First-principles data

tetragonal LiCuInF6 in P4_2nm
functional: r2SCAN+U
volume: 12 Å³/atom

Sc3IrGa3 in C2/m
functional: DFT-r2SCAN
plasma frequency: 3.06 eV
rms Fermi velocity: 3.68 ×10⁵ m/s
resistivity times mean free path: 20.5 ×10⁻¹⁶ Ω m²
lowest plasma frequency: 1.47 eV
highest plasma frequency: 4.62 eV
resistivity times mean free path along best axis: 9.61 ×10⁻¹⁶ Ω m²

monoclinic La3AlCrS7 in P2_1
functional: DFT-r2SCAN
density: 4.33 g/cm³

orthorhombic Tl3TiF6 in Immm
functional: r2SCAN+U
mean spins with what they induce (Ti): 1 μB

tetragonal SrMoO4
functional: DFT-r2SCAN
elastic constant (C11): 124 GPa
elastic constant (C12): 61.6 GPa
elastic constant (C13): 46.5 GPa
elastic constant (C33): 108 GPa
elastic constant (C44): 36.0 GPa
elastic constant (C66): 46.0 GPa
expt.: C11 119 GPa (ultrasound velocities), C12 59.85 GPa (single crystal), C13 44.36 GPa (single crystal), C33 104.2 GPa (tetragonal), C44 34.9 GPa (ultrasound velocities), C66 47.55 GPa (single crystal)

orthorhombic Sc2RuPdGa4 in Amm2
functional: DFT-r2SCAN
electrons per atom (filled shells, Sc 3d): 1.7
band centre from the Fermi level (filled shells, Sc 3d): -1.98 eV
electrons per atom (filled shells, Ru 4d): 7.5
band centre from the Fermi level (filled shells, Ru 4d): -2.04 eV
electrons per atom (filled shells, Pd 4d): 9.2
band centre from the Fermi level (filled shells, Pd 4d): -3.85 eV

Cs5Br4Cl in I4/mmm
functional: r2SCAN+rVV10
energy above hull: 45 meV/atom
cohesive energy: 3.18 eV/atom
density: 3.68 g/cm³

rhombohedral Na3PdRh3O8 in R-3m
functional: DFT-r2SCAN
energy above hull: 14 meV/atom
cohesive energy: 4.30 eV/atom
density: 5.91 g/cm³